First-principles data

SevenNet-0 (machine-learned potential) run on CCsN5O2 (Cc, no. 9) finished: lowest Γ-point phonon frequency excluding acoustic modes (imaginary reported as negative) = 35.88 cm-1
B3PW91 run on BiO6SbSr2 (R-3, no. 148) finished: theoretical lowest direct band-gap energy E_dir = 4.482 eV, median of the optical transition energies = 9.040 eV
DFT-HSE06 run on OsRhPtNi (Pmmm), +2.4% biaxial strain in the (010) plane finished: density of states N(E) averaged over approximately EF ± 0.2 eV = 0.816 states/eV per atom, average band velocity magnitude at EF = 6.111 10⁵ m/s
TM run on Ni3Pt4 (R3, no. 146), FM ordering finished: density of states N(E) averaged over approximately EF ± 0.4 eV = 1.302 states/eV per atom, near-EF spin polarization = -46.47 %, maximum local spin moment = 0.849 μB
DFT-HSE06 run on O2SrZn (R-3m, no. 166) finished: atomic volume = 19 Å^3/atom; vs expt.: O2SrZn (Pnma): volume = 13.90 Å³/atom (diffraction)
DFT (LDA) run on YMn2C2 (I4/mmm), spins alternating (110) planes (remark: doubtful: it includes the strain energy of another functional's geometry) finished: energy referenced to the solution from a ferromagnetic initial guess = -3.23 meV per Mn atom
DFT-PBEsol run on Au2CoSc3 (P4/mmm, no. 123) finished: atomic volume = 17 Å^3/atom
DFT-HSE06 run on Ga6MgZr (C2/m, no. 12), ordered P4/mmm structure finished: theoretical band gap Eg = 0.0 eV
DFT (LDA) run on AuV8 (I4/mmm, no. 139) finished: density of states N(E) averaged over approximately EF ± 0.2 eV = 1.023 states/eV per atom
DFT-HSE06 run on CdMnO3 (I4/mcm, no. 140), fixed CdTiO3 cell finished: magnetization M = 0.6 μ_B/atom
DFT-PBEsol run on BCo2Fe (Pnma, no. 62), biaxial ε∥ = +0.5%, (100) plane finished: density of states N(E) averaged over approximately EF ± 0.4 eV = 0.946 states/eV per atom, near-EF spin polarization = -50.56 %, maximum local spin moment = 2.271 μB, total energy per atom referenced to zero strain = 0.324 meV per atom, half-trace of the in-plane stress tensor (compression negative) = 1.110 GPa
DFT-HSE06 run on BaBr6LaNa (P3, no. 143) (remark: doubtful: the differences between the cells may be largely numerical noise or rounding) finished: me* = 1.18 m0